(100) SrMg2Zn2 surface [No. 139], 6.6 Å film by HSEsol => vacuum work function 3.23 eV
Ge2HfTiO6 [No. 160] by GGA-PBEsol => orientationally averaged effective hole mass (harmonic average) 1.442 mₑ, Hill shear modulus 45.58 GPa, Hill Young's modulus E_H 122.1 GPa, C11 248.8 GPa, C12 134.5 GPa
IrRh2Co4 [C2/m], (100) surface, 12.7 Å film by DFT-LDA => magnetic moment per atom 1.03 μB/atom
(010) MgCdHgTe3 surface [No. 8], 6.9 Å film by HSE06 hybrid DFT => calculated smallest direct gap 2.269 eV
Mg2Pd3Cu3 [No. 47], silver atom occupying a copper lattice site (next to 4 Cu, 4 Mg and 4 Pd), 1 in 12 by r2SCAN meta-GGA => cell parameter a 3.926 Å, cell length b 4.022 Å, c 7.144 Å, average bond length at the dopant site (12 nearest neighbors) 2.764 Å, atomic volume change ΔΩ/Ω_0 1.190 %
Sc4Ta2BC3 [No. 1] by GGA-PBEsol => isotropic aggregate V_P 6.350 km/s, transverse elastic wave velocity in the polycrystal 3.848 km/s, elastic-constant Debye temperature T_D 518.1 K
NbMoO4 [No. 119] by rev-vdW-DF2 => D(E) averaged from about 0.2 eV below to about 0.2 eV above E_F 0.276 states/eV per atom
Y2Rh3Si [No. 166] by mBEEF => D(E) averaged from about 0.4 eV below to about 0.4 eV above E_F 0.491 states/eV per atom
InGa7PSb7 [Cm], neutral Sb interstitial, 32-atom cell, from the pure elements by rev-vdW-DF2 (remark: doubtful: it includes the strain energy of another functional's geometry) => ΔE_f 2.66 eV
PdNi2Si2 [No. 127] by MGGAC => D(E) averaged from about 0.4 eV below to about 0.4 eV above E_F 0.166 states/eV per atom
WIr, (110) slab, about 8 Å thick ({100} on the underlying cubic axes), with Co for the outermost Ir by mBEEF => magnetic moment per atom 0.34 μB/atom
(11-20) Y3C surface [No. 166], 5.3 Å film by optB88-vdW (remark: doubtful: it includes the strain energy of another functional's geometry) => E_surf 1.29 J/m²
Ti4Ag3Au5 [No. 44] by GGA-PBEsol (remark: doubtful: the cell and its end members may not have kept one structure) => E_mix (ref. TiAg2 and TiAu2, both P4/nmm) 1.471 meV atom⁻¹
NbMo2C3 [P-62c] by DFT-LDA => D(E) averaged from about 0.4 eV below to about 0.4 eV above E_F 0.464 states/eV per atom
La2Pd4P3 [No. 5], neutral vacant phosphorus site (6-fold site), 36-atom cell, from the pure elements by HSE06 hybrid DFT (remark: doubtful: it includes the strain energy of another functional's geometry) => ΔE_f 3.04 eV
(100) β-lead dioxide surface [No. 136], 12.5 Å film by GGA-PBEsol => electron affinity 7.40 eV
Cs2Sr2STe2 [No. 12] by r2SCAN meta-GGA => average distance between Cs and its 2 nearest neighbours 3.607 Å
Sn2Si7C [R3m] by HSE06 hybrid DFT => calculated bandgap energy 0.00 eV
(100) BaI4 surface [No. 2], 23.0 Å film by r2SCAN+D3(BJ)-ATM => electron affinity 4.45 eV
Cu4In4Se5S3 [Imm2] by B3LYP => calculated bandgap energy 1.21 eV
Mg4Cu8Si4S4SbTe11 [Cm] by rVV10 => calculated widest band gap in the vicinity of the Fermi level 0.759 eV, calculated energy gap between occupied and unoccupied states 0.000 eV
(110) Mn5FeCo4 surface [No. 123], 7.9 Å film by GGA-PBEsol (remark: doubtful) => magnetic moment per atom 1.76 μB/atom
D019 TiCo3 by GGA-PBEsol => cell volume per atom 11.2 Å³/atom; vs experimental value: TiCo3 (Pm-3m): volume 11.80 Å³/atom (diffraction)
(100) InSnBi surface [No. 107], 9.0 Å film by GGA-PBEsol => calculated bandgap energy 0.00 eV